Q: What does HSE06 give for Ca$_{3}$Mo$_{2}$O$_{9}$ (calcium molybdenum oxide) (Pnma, orthorhombic)?
A: The theoretical band gap is 4.09 eV.

Experimentally, Cu2SiS3 (Cc) has a band gap of 2.56 eV (powder).
Q: What does HSE06 give for Cu$_{2}$SiS$_{3}$ (Cmc2$_{1}$, orthorhombic)?
A: The theoretical band gap is 2.41 eV.

Task: estimate the r2SCAN result for Zr3Ge2O10 (I41/a).
Answer: theoretical band gap 4.49 eV

Q: What does HSE06 give for KBa5BiZn3Ge5O21 (P21)?
A: The theoretical band gap is 2.36 eV.

Q: What does HSE06 give for VAlGe (vanadium aluminum germanide) (Fdd2, orthorhombic)?
A: The theoretical band gap is 0.00 eV.

Q: What does HSE06+D3 give for RaS (radium sulfide) (Cmcm, orthorhombic)?
A: The theoretical band gap is 3.08 eV.

Task: estimate the HSE06 result for CdSiSb$_{2}$ (I-42d, tetragonal).
Answer: theoretical band gap 0.88 eV

Task: estimate the HSE06 result for Mg23OsMo8O48 (R3).
Answer: theoretical band gap 1.56 eV

Task: estimate the HSE06 result for AlVO$_{4}$ (aluminum vanadium oxide) (C2/m, monoclinic).
Answer: theoretical band gap 3.87 eV

Q: What does r2SCANh give for Ca24PtSn3O32 (Pm-3m)?
A: The theoretical band gap is 4.08 eV.

Task: estimate the HSE06 result for BaPbAl4O2(BO3)4 (P-1).
Answer: theoretical band gap 5.29 eV

Task: estimate the G0W0 with spin-orbit coupling result for Be$_{2}$PI (I-42d, tetragonal).
Answer: theoretical band gap 2.95 eV

Q: What does HSE06 give for SrTa$_{2}$Se$_{4}$ (strontium tantalum selenide) (Pbcm, orthorhombic)?
A: The theoretical band gap is 1.00 eV.

Task: estimate the r2SCAN result for intermetallic Hf$_{2}$TaW$_{3}$ (R-3m, rhombohedral).
Answer: theoretical band gap 0.00 eV

Task: estimate the r2SCAN+U result for Sr$_{2}$GeVO$_{6}$ (I4/mmm, tetragonal).
Answer: theoretical band gap 1.01 eV

When Nb2O5 (phase not stated) is measured, the band gap is 3.4 eV (approximate).
Task: estimate the DD-RSH-CAM with spin-orbit coupling result for Nb$_{2}$O$_{5}$ (niobium oxide) (Pbam, orthorhombic).
Answer: theoretical band gap 3.70 eV

Task: estimate the HSE06 result for In2AsTe (P-3m1).
Answer: theoretical band gap 0.76 eV

Q: What does HSE06 give for Li$_{7}$Ag$_{5}$Sc$_{4}$Sn$_{4}$O$_{20}$ (C2/m, monoclinic)?
A: The theoretical band gap is 3.34 eV.

Task: estimate the G0W0 with spin-orbit coupling result for Rb$_{3}$VSe$_{4}$ (rubidium vanadium selenide) (Pnma, orthorhombic).
Answer: theoretical band gap 2.76 eV

Task: estimate the PBEsol result for intermetallic LuPtSn (P-62m, hexagonal).
Answer: theoretical band gap 0.00 eV

Task: estimate the evGW0 result for cubic perovskite AgMgF$_{3}$.
Answer: theoretical band gap 6.35 eV

Q: What does r2SCAN give for Sc$_{2}$Zr$_{5}$GeS$_{14}$ (P-1, triclinic)?
A: The theoretical band gap is 1.35 eV.

Experimentally, SnO2 (P42/mnm) has a band gap of 3.5 eV (rutile).
Q: What does an optimally tuned hybrid with spin-orbit coupling give for rutile SnO2 (P42/mnm)?
A: The theoretical band gap is 3.63 eV.

Q: What does G0W0 with spin-orbit coupling give for AsO$_{2}$ (Pna2$_{1}$, orthorhombic)?
A: The theoretical band gap is 4.13 eV.

Q: What does r2SCAN+rVV10 give for Ga$_{2}$AlSe$_{2}$S$_{2}$ (R-3m, rhombohedral)?
A: The theoretical band gap is 1.79 eV.

Q: What does HSE06 give for SrAl$_{2}$Ge$_{2}$O$_{8}$ (P-3, trigonal)?
A: The theoretical band gap is 5.73 eV.

Task: estimate the HSE06 result for intermetallic Na$_{4}$CuAgBi$_{2}$ (C2/m, monoclinic).
Answer: theoretical band gap 0.84 eV

Task: estimate the r2SCAN+rVV10 result for Rb$_{2}$As$_{2}$P (Fmmm, orthorhombic).
Answer: theoretical band gap 0.68 eV

When ZnRh2O4 (Fd-3m) is measured, the optical gap is 2.1 eV (absorption onset, p-type).
Task: estimate the DD-RSH-CAM with spin-orbit coupling result for ZnRh$_{2}$O$_{4}$ (zinc rhodium oxide) (Fd-3m, cubic).
Answer: theoretical band gap 3.70 eV

Task: estimate the r2SCAN result for CuGe$_{2}$N$_{3}$ (Cmc2$_{1}$, orthorhombic).
Answer: theoretical band gap 1.29 eV

Task: estimate the HSE06 result for CaMg3S4 (Pmn21).
Answer: theoretical band gap 4.33 eV

Q: What does r2SCAN give for SnHPO$_{3}$ (Cc, monoclinic)?
A: The theoretical band gap is 4.00 eV.